GGA-PBEsol run on monoclinic Al7N2P2As3 [Cm, monoclinic] finished: average volume per atom = 17.7 A^3/atom
r²SCAN run on FeB-type zirconium monogermanide, at 2 gigapascals finished: average volume per atom = 18.5 A^3/atom
r²SCAN run on tetragonal Ga2Cu2Eu [P4/nmm, tetragonal] finished: average volume per atom = 17.9 A^3/atom
GGA-PBEsol run on monoclinic Al2PtCo [P21, monoclinic], uniaxial strain ε = -0.75% along [100] finished: average volume per atom = 13.2 A^3/atom
SevenNet-0 (machine-learned potential) run on Sc3VIr4 [R-3m] finished: average volume per atom = 16.1 A^3/atom
HSE run on orthorhombic In2Co [Fddd, orthorhombic] finished: average volume per atom = 17.9 A^3/atom [observed: volume = 18.46 Å³/atom (diffraction)]
r²SCAN run on ZrTaCSn [P3m1], P3m1 order with 17% unlike pairs finished: average volume per atom = 16.8 A^3/atom
PET-OMat-S (machine-learned potential) run on Ba3As2Sb [P-62m] finished: average volume per atom = 39.5 A^3/atom
MACE-MPA-0 (machine-learned potential) run on Cd3Ag2Zn [Cmmm] finished: average volume per atom = 19.2 A^3/atom
MACE-MPA-0 (machine-learned potential) run on cubic CrFeSr2Se6 [Fm-3m, cubic], at 2 gigapascals finished: average volume per atom = 23.0 A^3/atom
PBEsol+D3(BJ) run on Br [I4/m] finished: average volume per atom = 32.0 A^3/atom [observed: Br (Cmce): volume = 33.99 Å³/atom (250 K, diffraction)]
PET-OMat-S (machine-learned potential) run on PbZn2SnTe4 [Pmmm] finished: average volume per atom = 29.5 A^3/atom
PET-MAD-S 1.6 (machine-learned potential) run on Rh2Pt3Cu2 [R3m], at 8 GPa finished: average volume per atom = 13.5 A^3/atom
HSE run on monoclinic Sn2Cd3Se3TeS [Cm, monoclinic] finished: average volume per atom = 30.8 A^3/atom
r²SCAN run on orthorhombic InCuSbS4 [Imma, orthorhombic] finished: average volume per atom = 21.3 A^3/atom
HSE12s run on cubic AgRh7 [Fm-3m, cubic] finished: average volume per atom = 13.8 A^3/atom
GGA-PBEsol run on monoclinic Ca6SiGe5 [C2, monoclinic] finished: average volume per atom = 23.9 A^3/atom
GGA-PBEsol run on tetragonal Ga4ZnPd3Sr2 [P-4m2, tetragonal] finished: average volume per atom = 19.6 A^3/atom
GGA-PBEsol run on orthorhombic manganese(II) selenate [Cmcm, orthorhombic], under biaxial strain of -0.75% in the (001) plane finished: average volume per atom = 13.0 A^3/atom [observed: unstrained MnSeO4 (Pnma): volume = 13.39 Å³/atom (diffraction)]
GGA-PBEsol run on orthorhombic ordered Sc0.25Al0.5Ga0.25N [Cmmm, orthorhombic] finished: average volume per atom = 9.4 A^3/atom
HSEsol run on tetragonal CoRu3MoTi3 [P4mm, tetragonal] (remark: doubtful) finished: average volume per atom = 13.8 A^3/atom
GGA-PBEsol run on tetragonal InPd5Co4 [P4/mmm, tetragonal] finished: average volume per atom = 13.6 A^3/atom
r²SCAN run on trigonal Ti3Sr2BaO9 [P-3m1, trigonal], under biaxial strain of +1.6% in the (0001) plane finished: average volume per atom = 12.5 A^3/atom
r2SCAN+D3(BJ) run on orthorhombic vanadium(V) sulfide [Pmmn, orthorhombic] finished: average volume per atom = 24.5 A^3/atom
DFT-LDA run on HfFePd6 [P4/mmm], -2.4% biaxial strain in the (001) plane finished: average volume per atom = 14.1 A^3/atom
PET-OMat-S (machine-learned potential) run on Mg2Ir2Ga3 [C2/m], +1.2% biaxial strain in the (001) plane finished: average volume per atom = 17.6 A^3/atom
r²SCAN run on hexagonal YSc3N2 [P63/mmc, hexagonal], at 4 gigapascals finished: average volume per atom = 16.3 A^3/atom
GFN1-xTB (tight binding) run on tetragonal B7N4P3 [I-4m2, tetragonal], uniaxial strain ε = +2% along [100] finished: average volume per atom = 8.4 A^3/atom
r²SCAN run on hexagonal MoNb3N4 [P-6m2, hexagonal], under biaxial strain of +0.5% in the (0001) plane finished: average volume per atom = 10.6 A^3/atom
OFR2 run on tetragonal Au2PtMg3 [P4/mmm, tetragonal] finished: average volume per atom = 16.5 A^3/atom
HSE run on monoclinic Zn4Ag4ScYSr2 [C2/m, monoclinic] finished: average volume per atom = 23.5 A^3/atom
SevenNet-l3i5 (machine-learned potential) run on cubic InFe3 [Fm-3m, cubic] finished: average volume per atom = 14.0 A^3/atom